First-principles data

Compound & Symmetry & System & Theory & Remark & Result & experiment \\
\hline
RuBa₃O₆ & P2₁/c & - & DFT (r2SCAN) & - & magnetic moment 0.0 Bohr magnetons per atom & - \\
Fe₄Ge₃Si & R3 & (011̄2)-oriented surface & DFT (r2SCAN) & - & E_surf 1.3 J/m^2 & - \\
TiCuK₂O₄ & P4̄n2 & (101)-oriented surface & r²SCAN+rVV10 & may be polar & E_surf 0.5 J/m^2 & - \\
full-Heusler TiMn₂Si & - & (331)-oriented surface & DFT (r2SCAN) & - & E_vac − EF 3.8 eV & - \\
Co₂MnY₂Si₅ & C2/c & - & DFT (r2SCAN) & - & ΔHf -0.7 eV per atom & - \\
Hf3PtC2 & P21/m & - & DFT (r2SCAN) & - & ΔHf -1.0 eV per atom & - \\
Pb₄Sr₁₂Po₃Te₁₃ & Im3̄m & - & r²SCAN+rVV10 & - & V/N 37 A^3/atom & - \\
ZrMnGeN₃ & P1 & - & DFT (r2SCAN) & - & magnetic moment 0.1 Bohr magnetons per atom & - \\
Mn₂KP₂ & I4/mmm & - & DFT (r2SCAN) & - & magnetic moment 0.0 Bohr magnetons per atom & - \\
P₃N₅ & P2₁/c & (100)-oriented surface & DFT (PBEsol) & - & E_surf 0.9 J/m^2 & - \\
NaGaH4 & P21/c & - & r²SCANh & - & relative mass loss Δm/m0 for the first H₂ release step 2.08 % & - \\
NbRuSr₂O₆ & I4₁22 & - & SCAN & - & V/N 13 A^3/atom & - \\
cubic perovskite CoSrO₃ & Pm3̄m & double counting: following, bands: pbesol, kelvin: 600 & PBEsol+DMFT at 600 K & - & spectral weight on magnetic ions normalised to the total at the poorer edge of the DMFT energy gap, assigned 0 if there is no gap or a broad band sets it 0.00 % & - \\
CoNi3Pt2 & P4/mmm & double counting: fixed, kelvin: 600 & PBEsol+DMFT at 600 K with a fixed double counting, paramagnetic & - & DMFT bandgap Eg in the PM phase 0.0 eV; DMFT mass enhancement 1/Z 2.80; electronic specific heat coefficient γ per formula unit from dynamical mean-field theory 91.7 mJ/(mol K²); largest screened local moment along one axis from paramagnetic DMFT 1.50 μ_B; largest equal-time local moment along one axis in DMFT 1.84 μ_B & - \\
MgZrV2Ge2 & I4mm & - & DFT (PBEsol) & - & calculated density 6.10 g/cm³; ΔE vs. competing phases 160 meV atom⁻¹; total DOS at the Fermi energy 0.83 per eV per atom & - \\
Pd₅Co₃O₈ & R3̄m & - & DFT (r2SCAN) & - & calculated density 8.05 g/cm³; ΔE vs. competing phases 77 meV atom⁻¹; atomization energy per atom 4.44 eV per atom; total DOS at the Fermi energy 0.47 per eV per atom & - \\
VMn₂I₆ & Pnnm & - & r²SCAN+U+rVV10 & - & calculated density 5.18 g/cm³; ΔE vs. competing phases 68 meV atom⁻¹ & - \\
AgCrGe₂ & Cmmm & - & DFT (r2SCAN) & - & magnetic moment 0.0 Bohr magnetons per atom & - \\
Ti2FeCoSi & P1 & - & DFT (r2SCAN) & the magnetic order is undecided & magnetic moment 0.4 Bohr magnetons per atom & - \\
Ca3ScAlSb4 & Pnma & - & DFT (r2SCAN) & - & calculated density 4.29 g/cm³; ΔE vs. competing phases 37 meV atom⁻¹; atomization energy per atom 3.68 eV per atom & - \\
LiK₃Ge₄ & Pnma & - & DFT (r2SCAN) & - & ΔHf -0.3 eV per atom & - \\
Tc₂Ti₂Ba₅O₁₃ & Cmcm & - & DFT (r2SCAN) & - & V/N 14 A^3/atom & - \\
ScRb₂SbSe₄ & R3̄m & - & hybrid DFT (HSE06) & - & calculated minimum direct energy gap 2.03 eV & - \\
RuZnY₂O₆ & P2₁/m & - & PET-OMat, harmonic, on a structure that the potential relaxed and DFT didn't & - & lowest Γ-point optical phonon frequency from a machine-learned potential (negative if imaginary) 103 1/cm; MLIP highest zone-center phonon frequency without the non-analytical correction 644 1/cm; lowest vibrational wavenumber among modes that double the unit cell (machine-learned force field, negative when imaginary) 32 1/cm; frequency of the most unstable phonon mode with a machine-learned interatomic potential (negative, or 0 if all modes are stable) 0 1/cm; maximum phonon frequency (machine-learning potential) 667 1/cm; mean phonon frequency ⟨ω⟩ (MLIP) 320 1/cm & - \\
VAg₃O₄ & Cmcm & - & hybrid DFT (HSE06) & - & V/N 16 A^3/atom & VAg3O4 (C2/c): volume = 14.55 Å³/atom (153 K, diffraction) \\
Sn3O2(TeO3) & Cmc21 & - & r²SCAN+rVV10 & - & calculated density 5.54 g/cm³; ΔE vs. competing phases 422 meV atom⁻¹; atomization energy per atom 4.25 eV per atom & - \\
CrS & P21/c & - & DFT (r2SCAN) & - & magnetic moment 0.0 Bohr magnetons per atom & - \\
Ti₇Cs₆Te₁₄ & R3̄ & (101̄1)-oriented surface & DFT (r2SCAN) & - & E_surf 0.1 J/m^2 & - \\
Fe₃Mn₄Mo & R3̄m & - & DFT (r2SCAN) & - & magnetic moment 0.0 Bohr magnetons per atom & - \\
AlMnBa₂N₃ & P6₃mc & - & DFT (r2SCAN) & - & V/N 20 A^3/atom & - \\
LiTiO2 & Pmc21 & - & DFT (r2SCAN) & - & calculated density 3.97 g/cm³; ΔE vs. competing phases 32 meV atom⁻¹; atomization energy per atom 5.83 eV per atom; total DOS at the Fermi energy 0.09 per eV per atom & LiTiO2 (Fm-3m): density = 3.8 g/cm³ (powder, cubic, disordered Li and Ti) \\
Zn₃MgTe₄ & I4̄2m & light: 520, lifetime: 1, gap: HSE06, bands: semilocal & AMSET (on r²SCAN's bands) & - & electron mobility (μe) of the cell's absorber 440.7 cm²/(V s); hole mobility in the cell 53.5 cm²/(V s) & - \\